Computed values

With SevenNet-l3i5 (machine-learned potential), we obtain for GdFe2Si2 (space group I4/mmm, no. 139) an atomic volume of 15.2 Å^3/atom.
With DFT-PBEsol, we obtain for Cd5Ag (space group P4/mmm) an atomic volume of 19.9 Å^3/atom.
Calculations on PbO2 (space group C2/m, no. 12) (uniaxial strain ε = +3% along [010]) with DFT-PBEsol (remark: without LO-TO splitting) yield a top zone-centre optical mode of 605 cm-1. Measurements on unstrained PbO2 (P42/mnm) find a highest zone-centre phonon of 653 cm⁻¹ (Raman).
With DFT-HSE06, we obtain for Sn2Hg3Se2Te3 (space group R3m) (remark: doubtful: it includes the strain energy of another functional's geometry) a formation energy per atom of -0.18 eV atom⁻¹.
Calculations on TaIrGe (space group F-43m) with rev-vdW-DF2 yield an orientationally averaged effective hole mass (harmonic average) of 0.656 m_e.
Calculations on NbCu5 (space group F-43m) with SCAN+rVV10 yield a formation energy per atom of 0.09 eV atom⁻¹.
With DFT-PBEsol, we obtain for ordered AlP0.75As0.25 (space group R3m, no. 160) (external pressure of 6 GPa) a minimum optical phonon frequency ω_min at the Γ point (imaginary modes negative) of 60.43 cm-1, a direction-averaged lattice contribution to the thermal conductivity at 300 K of 36.45 W/m-K, a κL (⊥ c, 300 K) of 42.67 W/m-K and a κl,avg (300 K, no isotope scattering) of 36.45 W/m-K.
With PET-OMat-S (machine-learned potential), we obtain for Mg3Cu2ZnSi2 (space group P3m1, no. 156) a bulk modulus B0 of 62 GPa.
With r2SCAN+rVV10, we obtain for GeSc2Te4 (space group R-3m, no. 166) an atomic volume of 29.1 Å^3/atom.
With r2SCAN+D3(BJ), we obtain for 2H-WS2 (space group P63/mmc) (+4.5% shear strain between [0001] and [1-100]) a theoretical minimum vertical band gap of 1.897 eV. In experiments on unstrained WS2 (P63/mmc), the smallest direct gap is 1.98 eV (300 K, A exciton transition energy, exciton binding not added).
Calculations on BaAgF6 (space group R-3m, no. 166) with DFT-r2SCAN yield an atomic volume of 14.8 Å^3/atom.
Calculations on SrCaSn2O6 (space group Pmc2_1, no. 26) with DFT-r2SCAN (remark: without LO-TO splitting) yield a top zone-centre optical mode of 739 cm-1.